Calculated properties

formula & symmetry & case & functional & remark & result & experimental value \\
\hline
Sr4HfGe3O12 & P-1 & - & WC & doubtful & orientationally averaged effective hole mass (harmonic average) 1.256 m_0 & - \\
Ag4Cl3Br & I-42m & +1.5% uniaxial strain along [001], other dimensions held & DFT (r2SCAN) & - & calculated E$_g$^dir 1.628 eV & - \\
magnesium tin nitride (MgSnN$_2$) & I$\bar{4}$2d, #122 & - & DFT-PBEsol & without LO-TO splitting & top zone-centre optical mode 639 1/cm & - \\
HgZn$_3$S$_3$Se & R3m, #160 & - & DFT-PBEsol & - & calculated E$_g$^dir 0.711 eV & - \\
Ga$_2$Al$_2$N$_3$P & P3m1, #156 & - & DFT (r2SCAN) & - & lowest zone-centre optic mode frequency (negative when imaginary) 79.28 1/cm & - \\
rocksalt cadmium sulfide & Fm$\bar{3}$m, #225 & under biaxial strain of -1% in the (110) plane & DFT (r2SCAN) & without LO-TO splitting & top zone-centre optical mode 160 1/cm & CdS (F-43m): highest zone-centre phonon 246 cm⁻¹ (film, 4.1 nm, 100 K, in situ resonant Raman) \\
Ga$_2$SeTe$_2$ & Imm2, #44 & under biaxial strain of +3% in the (001) plane, other dimensions fixed & LC-ωPBE & - & calculated bandgap 6.32 eV & unstrained Ga2SeTe2 (defect zincblende with ordered vacancy planes, F-43m): band gap 1.22 eV (optical transmission and reflectance) \\
RhCu$_3$ & Pmmm, #47 & - & DFT-PBEsol & without LO-TO splitting & top zone-centre optical mode 256 1/cm & - \\
ZrMnCoGe & F-43m & -3% biaxial strain in the (001) plane & DFT (r2SCAN) & - & lowest zone-centre optic mode frequency (negative when imaginary) 189.1 1/cm & - \\
Cs$_2$KIrH$_6$ & Fm$\bar{3}$m, #225 & - & DFT-PBEsol & - & B$_0$ 25 GPa & - \\
Ca$_2$IrZn$_6$ & P$\bar{3}$m1, #164 & - & DFT-PBEsol & - & volume per atom 17.4 A^3/atom & - \\
NaC2O2 & C2/m & - & DFT (r2SCAN) & - & electron effective mass 2.64 m_0 & - \\
wolframite-type GaTaO4 & P2/c & +1.2% biaxial strain in the (001) plane & DFT (r2SCAN) & - & volume per atom 10.8 A^3/atom & - \\
fluorite-type PtGa$_2$ & Fm$\bar{3}$m, #225 & -1% [001] uniaxial strain & DFT-PBEsol & - & volume per atom 17.3 A^3/atom & unstrained PtGa2 (Fm-3m): volume 17.21 Å³/atom (diffraction) \\
CuPt-ordered In$_2$SbAs & - & - & DFT (r2SCAN) & metallic, and in good metals electrons carry most of the heat; the lattice part leaves out scattering by electrons, so may be too high & lowest zone-centre optic mode frequency (negative when imaginary) 37.98 1/cm; Tr(κ$_L$)/3 at 300 K 12.50 W m⁻¹ K⁻¹; lattice contribution to the thermal conductivity normal to the c axis at 300 K 12.55 W m⁻¹ K⁻¹; lattice thermal conductivity in the c direction at 300 K 12.40 W m⁻¹ K⁻¹; orientation-averaged phonon thermal conductivity at 300 K for isotopically pure material 12.55 W m⁻¹ K⁻¹ & - \\
Sc$_2$Ag$_3$ & I4/mmm, #139 & - & HISS & - & volume per atom 19.4 A^3/atom & - \\